crystal & symmetry & system & theory & remark & result & experimental value \\
\hline
cubic Y$_4$O & Pm$\bar{3}$m & - & HSE06 hybrid DFT & - & cell volume per atom 24.5 Å³/atom & - \\
rhombohedral Cl6K2RbSc & #148 & - & rSCAN & doubtful: it includes the strain energy of another functional's geometry & energy relative to the composition-weighted average of K$_3$ScCl$_6$ and Rb$_3$ScCl$_6$ in their R$\bar{3}$ forms 8.161 meV/atom & - \\
zinc-blende BeS & - & +1% biaxial strain parallel to (111) & GAM & - & energy relative to the unstrained structure 1.770 meV/atom; average in-plane normal stress (+ tensile, − compressive) 2.069 GPa & - \\
tetragonal Al$_2$SiS & I$\bar{4}$2d & - & MS2 & doubtful: it includes the strain energy of another functional's geometry & formation energy from the elements -0.46 eV per atom & - \\
trigonal InB$_3$P$_3$As & P3m1 & - & SCAN+rVV10 & - & formation energy from the elements -0.08 eV per atom & - \\
SrBaSe2O6 & R-3 & +1% uniaxial strain along [1-100] & HSE06 hybrid DFT & - & calculated min. direct gap 5.940 eV & - \\
ferroselite (FeSe$_2$) & - & at 4 gigapascals & TM & - & cell volume per atom 15.6 Å³/atom & FeSe2 (Pnnm) at ambient pressure: volume 16.58 Å³/atom (diffraction) \\
Si7Ge9 & P3m1 & +2.4% uniaxial strain along [0001], other dimensions held & DFT (PBEsol) & without LO-TO splitting & highest-frequency Γ mode without LO–TO splitting 468 cm-1 & - \\
rhombohedral HgMg$_4$S$_2$Te$_3$ & R3m & - & HSE06 hybrid DFT & - & calculated band gap 1.17 eV & - \\
tetragonal Ga$_2$Se$_3$ & I4$_1$md & -1.2% biaxial strain parallel to (001) & r2SCAN meta-GGA & - & a-axis length 7.036 Å; c-axis lattice parameter 11.16 Å; mass per unit volume 4.522 g/cm³; nearest-neighbor distance averaged over all atoms 2.377 Å; shortest center-to-vertex distance in the Se coordination polyhedron 2.350 Å; distance from selenium to the furthest atom in its first coordination sphere 2.463 Å & - \\
orthorhombic LaYTe$_2$N$_6$ & Amm2 & - & PET-OMAD-S (machine-learned potential) & - & cell volume per atom 15.4 Å³/atom & - \\
tetragonal SrInAlTe$_4$ & P4/nbm & fixed BaInAlTe$_4$ cell & WC & - & calculated min. direct gap 0.992 eV & - \\
GeBi2Se4 & R-3m & at 0.5 GPa & GFN1-xTB (tight binding) & - & lowest Γ-point phonon frequency excluding acoustic modes (imaginary reported as negative) -184.4 cm-1 & - \\
cristobalite-type PNO & I2$_1$2$_1$2$_1$ & +0.8% [100] uniaxial strain & PBEsol+D3(BJ) & - & energy relative to the unstrained structure 0.183 meV/atom; axial stress under uniaxial loading (tensile positive) 0.703 GPa & - \\
tetragonal CuAu$_2$In & P4/mmm & - & MS0 & - & formation energy from the elements -0.14 eV per atom & - \\
Zn3Pb3Se5Te & P3m1 & - & r2SCAN meta-GGA & - & formation energy from the elements -0.56 eV per atom & - \\
orthorhombic Mg$_3$ZrTi$_2$Pd$_6$ & Immm & - & HSE06 hybrid DFT & - & calculated band gap 0.00 eV & - \\
orthorhombic Ca$_2$MgPAs & Cmc2$_1$ & (010)-plane biaxial strain: +2.4%, cell clamped out of plane & DFT (PBEsol) & - & lowest Γ-point phonon frequency excluding acoustic modes (imaginary reported as negative) 91.88 cm-1; average high-frequency dielectric constant 8.732; polarization-averaged long-wavelength refractive index 2.955 & - \\
rhombohedral NaAuF$_6$ & R$\bar{3}$m & at 1.5 gigapascals & DFT (PBEsol) & doubtful: two programs disagree under PBEsol; without LO-TO splitting & highest-frequency Γ mode without LO–TO splitting 628 cm-1 & - \\
monoclinic ScCuSnS$_3$ & P2$_1$/m & - & SevenNet-l3i5 (machine-learned potential) & - & lowest Γ-point phonon frequency excluding acoustic modes (imaginary reported as negative) 42.36 cm-1 & - \\
tetragonal NiAgTe & P4/nmm & fixed NiCuTe cell & r2SCAN meta-GGA & - & nearest-neighbor distance averaged over all atoms 2.555 Å; avg. NN distance at the Ag site (10 neighbors) 2.779 Å & - \\
rhombohedral Hf$_2$V$_3$Pt & R$\bar{3}$m & uniaxially strained by +1.5% along [0001], zero transverse strain & PET-OMAD-S (machine-learned potential) & - & lowest Γ-point phonon frequency excluding acoustic modes (imaginary reported as negative) 103.3 cm-1 & - \\
trigonal GaB$_2$P$_3$ & P3m1 & - & LAK & - & cell volume per atom 14.7 Å³/atom & - \\
tetragonal Cu2IrMn & #139 & - & HSE06 hybrid DFT & - & magnetic moment 1.13 μB per atom & - \\